Task: estimate the DFT-HSE06 result for Al2O3 (space group P63/mmc, No. 194).
Answer: calculated band gap 6.2 eV
Experiment gives Al2O3 (phase not stated) a band gap of 8.8 eV.

Task: estimate the DFT-HSE06 result for La2Ti2O7 pyrochlore.
Answer: calculated band gap 4.4 eV
As measured, La2Ti2O7 (P21) has an optical gap of 4.05 eV (from a Tauc plot, at an unstated temperature, by diffuse reflectance, on a powder).